1. tetragonal CuPt5Zn2 (No. 139): PET-OMAD-S (machine-learned potential) mean atomic volume 14 Å³/atom
2. rhombohedral InScNa2Cl6 (No. 146): PBEsol effective mass of electrons 2.46 m_0
3. tetragonal RuSrGe3 (No. 107): PBEsol electronic density of states near the Fermi level (within about 0.2 eV) 0.551 states/eV per atom, free-carrier plasma energy averaged over all directions 4.000 eV, intraband plasma frequency ωp (E ∥ ab) 4.112 eV, ħω_p,c 3.765 eV, orientation-averaged ρλ product 15.75 10⁻¹⁶ Ω m², ρ0λ within the basal plane 14.81 10⁻¹⁶ Ω m²
4. orthorhombic InNa3P2 (No. 72), ε_biax = -2% in the (001) plane: WC total energy per atom referenced to zero strain 2.179 meV per atom, mean in-plane stress (negative in compression) -0.710 GPa
5. Y2HfAs3 (P-3m1), on the lattice of Y2HfP3: AM05 electronic density of states near the Fermi level (within about 0.2 eV) 0.263 states/eV per atom
6. zircon-type ScVO4 (I41/amd): HSE06 theoretical band gap Eg 4.3 eV; vs expt.: optical gap = 3.49 eV (77 K, lowest band of the luminescence excitation spectrum)
7. rhombohedral Sn2CdAs2 (No. 166): SevenNet-0 (machine-learned potential) lowest optical phonon frequency at Γ (imaginary shown as negative) 38.65 cm⁻¹
8. orthorhombic RuSc2P (No. 38): PET-OMAD-S (machine-learned potential) (remark: doubtful: it relaxed to a cell whose proportions differ from the given one's by over 8%) lowest optical phonon frequency at Γ (imaginary shown as negative) 134.4 cm⁻¹
9. Sn2Nb2O7 (C2/m): LAK (remark: doubtful: it includes the strain energy of another functional's geometry) formation energy per atom -2.4 eV/atom
10. rhombohedral ordered Zr0.25Ti0.75S2 (No. 166): HSE06 mean atomic volume 21 Å³/atom
11. Al6GaSb3As4 (R3m): SevenNet-l3i5 (machine-learned potential) (remark: without LO-TO splitting) ω_max(Γ) 353 cm⁻¹
12. Sr2Pt3Ge (R-3m): MACE-MPA-0 (machine-learned potential) formation energy per atom -0.8 eV/atom
13. rhombohedral TiAl2MgO6 (No. 146), ε_[0001] = -3.6%, uniaxial: PBEsol (remark: without LO-TO splitting) ω_max(Γ) 724 cm⁻¹
14. LaFe2Ge2 (I4/mmm), +0.8% uniaxial strain along [100]: MACE-MPA-0 (machine-learned potential) mean atomic volume 18 Å³/atom
15. monoclinic GaNb5 (No. 10): r²SCAN+D3(BJ) electronic density of states near the Fermi level (within about 0.2 eV) 0.829 states/eV per atom
16. cubic SnLi3 (No. 225), 3 GPa: r²SCAN+D3(BJ) mean atomic volume 16 Å³/atom
17. Mg3Zn2S3Se2 (R3m): HSE06 effective mass of electrons 0.19 m_0
18. tetragonal Nb2CuSb3 (No. 115), ε = +1.5% along [001], all other strain components zero: MN12-SX electronic density of states near the Fermi level (within about 0.2 eV) 0.401 states/eV per atom
19. tetragonal In4YAs5 (No. 119): r2SCAN (remark: doubtful: two programs disagree under PBEsol) formation energy per atom -0.5 eV/atom
20. Hf3TiC2N2 (P4mm): WC electronic density of states near the Fermi level (within about 0.2 eV) 0.241 states/eV per atom
21. hexagonal ordered In0.25Al0.75Se (No. 186): rVV10 formation energy per atom -0.6 eV/atom
22. trigonal ZnIr2Mg3Si2 (No. 156): PBEsol formation energy per atom -0.6 eV/atom
23. cubic NbScSr2O6 (No. 225), using the Sr2AlNbO6 cell parameters: r²SCAN+D3(BJ)-ATM lowest optical phonon frequency at Γ (imaginary shown as negative) -203.9 cm⁻¹, mean electronic dielectric constant ε∞ 4.505, n∞ (orientational average) 2.123, birefringence Δn (ne − no) 0.000
24. orthorhombic Ru2N (No. 58), using the Ru2C cell parameters: PET-MAD-S 1.6 (machine-learned potential) frequency of the highest optical mode at Γ in the computed cell 614.0 cm⁻¹